Compound & Space group & Case & Functional & Remark & Result & experiment \\
\hline
Sn$_5$Pb$_2$Si$_3$ & No. 44 & (001) in-plane biaxial strain of +1%, no out-of-plane cell relaxation & PBEsol & - & density of states within about 0.2 eV of the Fermi level 0.175 states/eV per atom; energy relative to the unstrained cell 1.978 meV/atom; mean in-plane stress, positive in tension 1.029 GPa & - \\
PbCd4Se5 & Imm2 & -3% uniaxial strain along [001] & TM & doubtful & hole mass (harmonic mean over directions) 3.118 m_e & - \\
RePtS$_2$Se$_2$ & No. 8 & cell parameters taken from TaPtS$_2$Se$_2$ & r2SCAN+D3(BJ) & - & mean distance to the nearest neighbour 2.392 Å; mean distance from the Re site to its 8 nearest neighbours 2.590 Å & - \\
WTa$_2$Al$_8$ & No. 12 & uniaxial strain ε = -1% along [001] & r²SCAN & - & lattice constant a 9.296 Å; lattice constant b 3.799 Å; lattice constant c 9.828 Å; density 7.450 g/cm³; mean distance to the nearest neighbour 2.678 Å; shortest distance from Al to its first shell of neighbours 2.661 Å & - \\
ZrSnPt$_2$Se$_8$ & No. 1 & under biaxial strain of -1% in the (001) plane & rev-vdW-DF2 & - & volume 23.4 Å³/atom & - \\
Hg5SSeTe3 & R3m & - & r2SCANh & - & calculated band gap 0.00 eV & - \\
NaSbTe$_2$ & No. 15 & - & MACE-MPA-0 (machine-learned potential) & without LO-TO splitting & top optical phonon 136 cm-1 & - \\
Ca$_3$Ni$_8$In & No. 160 & P = 10 GPa & r²SCAN & - & volume 13.6 Å³/atom & - \\
Pb4H8N2S2 & C2/c & - & rVV10 & - & bulk modulus 14 GPa & - \\
Mg4Pt2Ag & R-3m & -0.8% biaxial strain in the (0001) plane & PET-OMat-S (machine-learned potential) & - & volume 18.3 Å³/atom & - \\
Au$_2$CdSiSe$_4$ & No. 121 & cell parameters taken from Ag$_2$CdSiSe$_4$ & PBE0 & - & calculated band gap 1.03 eV & - \\
Ga3AsTe3 & R3m & at 3 GPa & PBEsol & - & volume 23.6 Å³/atom & - \\
Mn$_3$CrCoGe$_3$ & No. 182 & - & MACE-MPA-0 (machine-learned potential) & - & elastic constant C44 46.51 GPa; Poisson's ratio (Hill average) 0.289; longitudinal speed of sound in a polycrystal 4.970 km/s; transverse speed of sound in a polycrystal 2.706 km/s; elastic Debye temperature 377.0 K & - \\
BaAl$_2$SnO$_6$ & No. 123 & - & WC & - & density of states within about 0.2 eV of the Fermi level 0.224 states/eV per atom & - \\
Ni$_3$Se$_2$ & No. 63 & - & PBEsol+DMFT & - & largest lasting moment of a d shell in the paramagnet 0.184 μB; largest instantaneous moment of a d shell 1.027 μB; mass enhancement of the quasiparticles 1.629 & - \\
Ag$_5$Mn$_2$Sb & No. 107 & - & r²SCAN & - & net moment 0.00 μB/atom & - \\
LuInSe$_2$ & No. 166 & - & r²SCAN & - & volume 27.6 Å³/atom & - \\
NiGeO3 & R32 & R32 order with 88% unlike pairs & PBEsol & not the ground state & net moment 0.40 μB/atom & - \\
orthorhombic SrRuO$_3$ & - & - & HSE06 & - & net moment 0.40 μB/atom & saturation moment per atom = 0.28 μB (orthorhombic distorted perovskite (GdFeO3 type), high-field magnetization) \\
La$_4$Te$_3$ & No. 166 & - & HSE06 & - & calculated band gap 0.00 eV & - \\
InSb & - & - & PET-OMat-S (machine-learned potential) & - & shear modulus (Hill average) 16.38 GPa; Young's modulus (Hill average) 42.90 GPa; elastic constant C11 50.09 GPa; elastic constant C12 31.17 GPa; elastic constant C44 23.66 GPa; Poisson's ratio (Hill average) 0.309 & shear modulus = 22.1 GPa (isotropic average of measured elastic constants), Young's modulus = 61.9 GPa (zincblende, isotropic polycrystal average), C11 = 67 GPa (single crystal, 298 K), C12 = 36.7 GPa (single crystal, 298 K, adiabatic), C44 = 30.2 GPa (ZnS type, single crystal, adiabatic), Poisson's ratio = 0.27 (sphalerite) \\
YZn$_4$Ga & No. 65 & - & PET-OMat-S (machine-learned potential) & - & energy of formation -0.29 eV/atom & - \\
Mg2Zn3O5 & Imm2 & -3% biaxial strain in the (001) plane & rigid-ion Morse (force field) & - & volume 11.7 Å³/atom & - \\
FeMnPtPd2Ni3 & Pm & at 4.5 GPa & HSE06 & doubtful: the cell isn't fully relaxed & net moment 1.39 μB/atom & - \\